r2SCAN gives Ta₃MnRh₄ in I4/mmm, tetragonal (remark: without LO-TO splitting) a highest zone-center phonon frequency of 232 cm⁻¹. MACE-MPA-0 (machine-learned potential) gives NiAgCu₃ in R3m, rhombohedral (remark: without LO-TO splitting) a highest zone-center phonon frequency of 239 cm⁻¹. HSE06 predicts that CuGeF₆ in P1̄, triclinic (-0.5% biaxial strain in the (001) plane) (remark: without LO-TO splitting) has a highest zone-center phonon frequency of 674 cm⁻¹. As measured, unstrained BP (zinc blende, F-43m) has a highest zone-centre phonon of 794 cm⁻¹ (300 K, Raman scattering). r2SCAN+rVV10 gives BP in P-6m2 (-3% uniaxial strain along [1-100], other dimensions held) (remark: without LO-TO splitting) a highest zone-center phonon frequency of 1049 cm⁻¹. PBEsol predicts that Nb₃Ga₂ in P4/mbm, tetragonal (remark: without LO-TO splitting) has a highest zone-center phonon frequency of 321 cm⁻¹. r2SCAN predicts that Ag2MgGeS2Se2 in Fmm2 (remark: without LO-TO splitting) has a highest zone-center phonon frequency of 349 cm⁻¹. r2SCAN predicts that In4P2AsSb in P3m1 (remark: without LO-TO splitting) has a highest zone-center phonon frequency of 319 cm⁻¹. PBEsol predicts that Hg₇S₃SeTe₃ in R3m, rhombohedral (on the lattice of Cd7S3SeTe3) (remark: without LO-TO splitting) has a highest zone-center phonon frequency of 269 cm⁻¹. PBEsol gives Zr3VIn2C2 in P3m1 (remark: without LO-TO splitting) a highest zone-center phonon frequency of 607 cm⁻¹. r2SCAN predicts that In₂Al₃P₅ in I4̄m2, tetragonal (remark: without LO-TO splitting) has a highest zone-center phonon frequency of 452 cm⁻¹. vdW-DF2 predicts that MoRh₂Zn in P4/mmm, tetragonal (remark: without LO-TO splitting) has a highest zone-center phonon frequency of 213 cm⁻¹. HSE06 predicts that Al₄N₃As in P3m1, trigonal (at 3 GPa) (remark: without LO-TO splitting) has a highest zone-center phonon frequency of 845 cm⁻¹. r2SCAN+D3(BJ) predicts that In3GaSe3S in R3m (at 1 GPa) (remark: without LO-TO splitting) has a highest zone-center phonon frequency of 283 cm⁻¹. PET-OMat-S (machine-learned potential) predicts that NaICl2 in R-3m (remark: without LO-TO splitting) has a highest zone-center phonon frequency of 242 cm⁻¹. MACE-MPA-0 (machine-learned potential) predicts that CaF2-type nickel disilicide (+2.25% biaxial strain in the (110) plane) (remark: without LO-TO splitting) has a highest zone-center phonon frequency of 277 cm⁻¹. PBEsol gives Ti₆PdAg in Pm3̄, cubic (remark: without LO-TO splitting) a highest zone-center phonon frequency of 288 cm⁻¹. HISS predicts that BaAg₂SiSe₄ in I4̄2m, tetragonal (remark: without LO-TO splitting) has a highest zone-center phonon frequency of 433 cm⁻¹. PET-OMat-S (machine-learned potential) gives Ti3NiN in Cmcm (remark: without LO-TO splitting) a highest zone-center phonon frequency of 566 cm⁻¹. PBEsol gives Li₃LaBi₂ in P3̄m1, trigonal (remark: without LO-TO splitting) a highest zone-center phonon frequency of 358 cm⁻¹. r2SCAN gives ε-dititanium nitride (-0.75% uniaxial strain along [110]) (remark: without LO-TO splitting) a highest zone-center phonon frequency of 646 cm⁻¹. r2SCAN gives InAlSb₂ in R3m, rhombohedral (remark: without LO-TO splitting) a highest zone-center phonon frequency of 319 cm⁻¹. PET-OMAD-S (machine-learned potential) gives Hg₅S₂Te₃ in I4̄m2, tetragonal (remark: without LO-TO splitting) a highest zone-center phonon frequency of 236 cm⁻¹. HSE06 gives AuAlI4 in I-4 (remark: without LO-TO splitting) a highest zone-center phonon frequency of 330 cm⁻¹. r2SCAN gives ScInAlN₃ in P3m1, trigonal (at 4 GPa) (remark: without LO-TO splitting) a highest zone-center phonon frequency of 698 cm⁻¹. vdW-DF3-opt1 gives MgHgTe₂ in P4̄m2, tetragonal (-1% biaxial strain in the (001) plane) (remark: without LO-TO splitting) a highest zone-center phonon frequency of 254 cm⁻¹. BLYP predicts that NbP2 in C2/m (+1% biaxial strain in the (001) plane) (remark: without LO-TO splitting) has a highest zone-center phonon frequency of 399 cm⁻¹. PBEsol gives Mg₂PSb₃ in Cmc2₁, orthorhombic (remark: without LO-TO splitting) a highest zone-center phonon frequency of 326 cm⁻¹. In experiments on SrS2 (C2/c), the highest zone-centre phonon is 474 cm⁻¹ (nanostructure, Raman). PBEsol gives SrS2 in I4/mcm (remark: without LO-TO splitting) a highest zone-center phonon frequency of 476 cm⁻¹. r2SCAN predicts that CsAuBr₆ in R3̄, rhombohedral (remark: without LO-TO splitting) has a highest zone-center phonon frequency of 219 cm⁻¹. HSE06 gives NiCu₂Sn₂ in P6̄m2, hexagonal (on the lattice of PdCu2Sn2) (remark: without LO-TO splitting) a highest zone-center phonon frequency of 187 cm⁻¹. PBEsol predicts that Hf3Zn2In in P4/mmm (-0.5% uniaxial strain along [001]) (remark: without LO-TO splitting) has a highest zone-center phonon frequency of 190 cm⁻¹. PET-OMAD-S (machine-learned potential) gives KSnH in Ama2, orthorhombic (remark: without LO-TO splitting) a highest zone-center phonon frequency of 1439 cm⁻¹.